DFT results

Cr-Ru-Ir-Ga compound CrRuIrGa (space group #160), -2% uniaxial strain along [1-100] | HSE06 (remark: doubtful) | calculated electronic band gap 0.25 eV
GaCd₂LiSe₃S (space group #1) | HSE06 | volume 25.4 A^3/atom
Rb₂Sn₂O₃ (rubidium tin oxide) (space group #166) | PBEsol | volume 22.9 A^3/atom; vs measured: volume 23.07 Å³/atom (diffraction)
Pu-Ga compound PuGa₃ (space group #221) | PET-OMat-S (machine-learned potential) | Debye temperature (elastic) 250.0 K
Co8Sn (space group I4/mmm), spins alternating (001) planes | PBEsol | volume 10.9 A^3/atom
Ni₂Sr₂As₂N (space group #12) | PBEsol | enthalpy of formation -0.71 eV/atom
BeCd₅SSe₅ (space group #156) | HSE06 | strong-absorption edge at α = 10 × 10⁴ cm⁻¹ 3.272 eV | optical reflectivity at a wavelength of 589 nm 19.51 % | refractive index at 589 nm 2.564 | optical constant k at λ = 589 nm 0.203 | refractive index at 193 nm 2.271 | optical constant k at λ = 193 nm 1.592
PbBiTe3 (space group P-31m) | r²SCAN+D3(BJ) | volume 36.6 A^3/atom
Co7Cu (space group Fm-3m), on the lattice of Pd7Cu | SevenNet-0 (machine-learned potential) | bulk modulus 33 GPa
Mg₂PbSnSe₂Te₂ (space group #156), -2% biaxial strain in the (0001) plane | WC | volume 30.3 A^3/atom
Pb₃Ni₂S₅ (lead nickel sulfide) (space group #65) | PBEsol+DMFT | maximum PM-phase persistent d-shell moment 0.145 Bohr magnetons | maximum short-time (τ = 0) d-shell moment 0.935 Bohr magnetons | quasiparticle mass enhancement 1.262
LiZrCoSi (lithium zirconium cobalt silicide) (space group #215) | optB86b-vdW | net spin moment 0.09 Bohr magnetons per atom